Simulation summary

[LDA] delafossite silver aluminate in #166, biaxial ε_∥ = +2.4%, (10-10) plane: static dielectric constant = 10.7
[PET-OMat-S (machine-learned potential)] NiZrF6 in Fm-3m (remark: without LO-TO splitting): highest zone-center phonon = 656 cm⁻¹
[HSE06] Mg2HfZn3 in P4/mmm (remark: doubtful: it includes the strain energy of another functional's geometry): formation energy = -0.11 eV per atom
[PBEsol] Sr4GeS5 in I4, at 1 GPa: volume = 25.1 Å³ per atom
[r2SCAN] ZrTaWMo intermetallic in #6: mean distance from the Zr site to its 14 nearest neighbours = 3.040 Å
[LAK] Au2CuAl intermetallic in #123: volume = 16.0 Å³ per atom
[N12-SX] TlInSeBr6 in #82: calculated smallest direct gap = 2.482 eV
[r²SCAN+D4] Cs2SrCdCl6 (cesium strontium cadmium chloride) in #225, under biaxial strain of +1.6% in the (110) plane, other dimensions fixed: energy relative to the unstrained cell = 3.284 meV/atom, mean in-plane stress, positive in tension = 0.981 GPa
[BLYP] Ba2Ag intermetallic in #139 (remark: doubtful: it relaxed to a cell whose proportions differ from the given one's by over 8%): lowest optical phonon at the zone centre (negative if imaginary) = 51.22 cm⁻¹
[rev-vdW-DF2] ordered TaGe0.25Si1.75 in #99: volume = 14.9 Å³ per atom
[PBEsol] YGaAl3N5 (yttrium gallium aluminum nitride) in #44, biaxial ε_∥ = +1%, (100) plane: calculated smallest direct gap = 2.074 eV
[HSE06+BSE] ordered Ba0.25Sr0.75O in #221, biaxial ε_∥ = +2%, (001) plane: refractive index at 589 nm with excitons = 2.012
[r²SCAN+rVV10] Mg4NiTl in I422: density of states within about 0.2 eV of the Fermi level = 0.370 states/eV per atom
[MACE-MPA-0+D3(BJ) (machine-learned potential)] Lu2BiSbO6 in #146: volume = 15.5 Å³ per atom
[r2SCAN] BAsO4 in F-43m (remark: without LO-TO splitting): highest zone-center phonon = 1219 cm⁻¹
[r2SCAN] hexagonal gallium(III) sulfide in #169: volume = 22.0 Å³ per atom; vs experiment: Ga2S3 (Cc): volume 21.34 Å³/atom (294 K, diffraction)
[BEEF-vdW] Sr2CaInN3 in P4/mmm: volume = 19.9 Å³ per atom
[r²SCAN-L] TiMo7 intermetallic in #229: volume = 15.8 Å³ per atom
[rVV10] Ni2Te (nickel telluride) in #63, biaxial ε_∥ = +1%, (010) plane: volume = 18.3 Å³ per atom
[AM05] Al2B3N5 in #119, P = 8 GPa: mean electronic relative permittivity = 4.748, long-wavelength refractive index (mean over directions) = 2.179, birefringence (extraordinary less ordinary index) = -0.022
[r²SCAN+rVV10] ZrVS3Se in #156: density of states within about 0.2 eV of the Fermi level = 0.255 states/eV per atom, spin polarisation near the Fermi level = 85.82 %, largest spin moment on one atom = 1.310 μB
[PBEsol+D3] chalcopyrite copper aluminum ditelluride: lowest optical phonon at the zone centre (negative if imaginary) = 49.96 cm⁻¹
[rMGGAC] C in Fd-3m, +2.4% uniaxial strain along [111], other dimensions held: calculated band gap = 4.47 eV; vs experiment: unstrained C (diamond, Fd-3m): band gap 5.5 eV
[r²SCAN+D3(BJ)-ATM] ZrSe2I2 in #12, biaxial ε_∥ = +2%, (001) plane: calculated smallest direct gap = 1.447 eV